Calculated properties

Compound; Space group; System; expt.; Method; Remark; Result
chalcopyrite silver indium selenide; -; -; volume = 27.00 Å³/atom (diffraction); PET-MAD-S 1.6 (machine-learned potential); -; volume 28.0 Å³ per atom
scandium aluminum phosphide (ScAl2P3); P-6m2; Se substituting for P (next to 6 Al), 1/12 substitution; -; GGA-PBE; -; "lattice constant a 3.634 Å; lattice constant c 9.104 Å; mean distance from the doped site to its 6 nearest neighbours 2.659 Å; change in volume per atom 1.133 %"
WGeSi; I4mm; -; -; optB88-vdW; -; bulk modulus 186 GPa
delafossite copper indium oxide; -; Cd substituting for Cu, 1/7 substitution; -; GGA-PBE; -; "lattice constant a 3.368 Å; lattice constant c 17.81 Å; mean distance from the doped site to its 2 nearest neighbours 2.137 Å; change in volume per atom 2.293 %"
α-gallium(III) oxide; -; -; band gap = 5.1 eV (α, corundum); PBE+D3(BJ); -; calculated band gap 2.37 eV
RuNiSi4; -; (101) film, about 13 Å thick ({111} on the underlying cubic axes), with Ge for the outermost Si; -; GGA-PBEsol; -; "mean distance to the nearest neighbour 2.314 Å; height between the outermost atoms 11.13 Å; distance from a replaced site to the nearest atom of the rest of the film 2.322 Å"
TaN; -; (11-20) film, about 7 Å thick, with V for the outermost Ta; -; GGA-PBE; -; net moment 0.32 μB per atom
KNa2AuO2; Pnnm; (001) surface, 7.9 Å film; -; GGA-PBE; -; calculated smallest direct gap 1.181 eV
HfTaSe4; P2/m; sheet, 4 layers; -; PBE+D3(BJ); -; "mean distance to the nearest neighbour 2.614 Å; height between the outermost atoms 21.58 Å; mean spacing of the layers 6.098 Å"
WMoS2Se2; P-6m2; Nb substituting for W, 1 in 4; -; GGA-PBEsol; doubtful: it includes the strain energy of another functional's geometry; substitution energy -0.85 eV
magnesium tin antimonide (MgSnSb2); R3m; B substituting for Sn, 1/7 substitution; -; r²SCAN; -; substitution energy 2.17 eV
Al4B4N7As; Pm; C substituting for N (site 2 of 7), 3.57% C-doped; -; DFT-LDA; doubtful: the k-mesh, or the interpolation on it, may be too coarse; density of states within about 0.4 eV of the Fermi level 0.018 states/eV per atom